Al, (111) film, about 12 Å thick by LDA (remark: doubtful: the k-mesh, or the interpolation on it, may be too coarse) => mean density of states in a window of roughly ±0.2 eV centred on E_F 0.462 states/eV per atom
RuIrNiCu (Pmm2), (110) surface, d_slab = 8.7 Å by PBE => mean density of states in a window of roughly ±0.2 eV centred on E_F 1.162 states/eV per atom
MoB₂ (P6₃/mmc), neutral Mo vacancy (VMo), supercell of 48 atoms by PBEsol => mean density of states in a window of roughly ±0.4 eV centred on E_F 0.278 states/eV per atom
ordered Mg₀.₅Zn₀.₅O (Cmmm), (010) surface, d_slab = 3.9 Å by rigid-ion Morse (force field) => γ_surf 3.03 J/m²
ZnS (R3m), neutral S vacancy (site 3 of 4), 32-atom cell, Zn-rich by vdW-DF2 (remark: doubtful: it includes the strain energy of another functional's geometry) => defect formation energy 1.03 eV
NiCdSn2 (P-3m1) by PET-OMat-S (machine-learned potential) => formation energy from the elements -0.12 eV/atom
CaCd3Si (P4/nmm) by PBE (remark: doubtful: it includes the strain energy of another functional's geometry) => formation energy from the elements -0.09 eV/atom
Hf₃P₂ (Pnma), (010) surface, d_slab = 5.3 Å by PET-OMat-S (machine-learned potential) => γ_surf 1.90 J/m²
BiSbTe₃, neutral Bi-on-Sb antisite defect (BiSb) in a sheet, supercell of 20 atoms by HSE06@PBE => computed gap between the highest occupied and lowest unoccupied levels 1.240 eV
Co₂Cu (P2/m), (001) surface, d_slab = 6.1 Å by MEAM (force field) => γ_surf 1.51 J/m²
InGaBP₃ (P3m1), neutral Ga vacancy (VGa), supercell of 24 atoms by PBE0 => computed largest E_g near the Fermi energy 0.406 eV, computed gap between the highest occupied and lowest unoccupied levels 0.000 eV
ordered Ta₀.₅Nb₀.₅Al₃ (C2/m), neutral Al vacancy (VAl) (next to 8 Al, 1 Nb and 3 Ta), relative to the pure elements, supercell of 24 atoms by PET-OMat-S (machine-learned potential) => defect formation energy 2.24 eV
2H epsilon-GaSe, 2D form, 2 layers thick by PBEsol+D3(BJ) => ionization energy 5.49 eV; vs experiment: GaSe (P-6m2): ionisation energy = 5.4 eV (ultraviolet photoemission in ultrahigh vacuum)
CaSc₂CO₂ (I4/mmm) by PBE => conduction-band effective mass 0.28 m_e
Ag2Ti2SiGe (Pmn21) by PBEsol => mean density of states in a window of roughly ±0.4 eV centred on E_F 0.728 states/eV per atom
Sn₂CGe (P4̄m2) by r²SCAN => mean density of states in a window of roughly ±0.4 eV centred on E_F 0.124 states/eV per atom
Si₃C (Imm2) by GFN1-xTB (tight binding) => mean density of states in a window of roughly ±0.4 eV centred on E_F 0.098 states/eV per atom, Hill-averaged shear modulus G_H 65.85 GPa, E_Hill 169.1 GPa, mixing enthalpy (reference states: Si and C, both in space group P63/mmc) 152.9 meV atom⁻¹, ν_VRH 0.284, Vickers hardness (empirical model) 9.944 GPa
SnSi₁₁ (Cm) by r2SCAN+rVV10 => computed largest E_g near the Fermi energy 0.377 eV, computed gap between the highest occupied and lowest unoccupied levels 0.377 eV
HfO2 (Pca21), (100) surface, 10.4 Å film by HSE06@PBE => CBM depth below vacuum 2.33 eV; vs experiment: HfO2 (phase not stated): electron affinity = 2.5 eV
NaFeAs (P4/nmm), neutral Na vacancy, 24-atom cell by PBE (remark: doubtful) => average outward displacement of the defect's nearest neighbors -0.013 angstrom, maximum host-atom displacement Δr_max 0.098 angstrom
In3GaN4 (Cm), (010) surface, 3.4 Å film by PBEsol => ionization energy 5.42 eV
ordered WTe₁.₅S₀.₅, 2D form by PET-OMAD-S (machine-learned potential) => mixing enthalpy ΔH_mix with respect to WTe₂ and WS₂ in the same 2D structure 9.682 meV atom⁻¹
GeBiSbTe₄ (P2₁/m), 2D form, 1-layer slab by LDA => computed energy gap 0.85 eV; vs experiment: bulk GeBiSbTe4 (trigonal, R-3m): band gap = 0.2 eV
Fe₄Co (I4/m), (110) surface, d_slab = 4.5 Å by PBE => mean density of states in a window of roughly ±0.2 eV centred on E_F 1.169 states/eV per atom, near-E_F spin polarization -64.55 %, maximum local spin moment 2.904 Bohr magnetons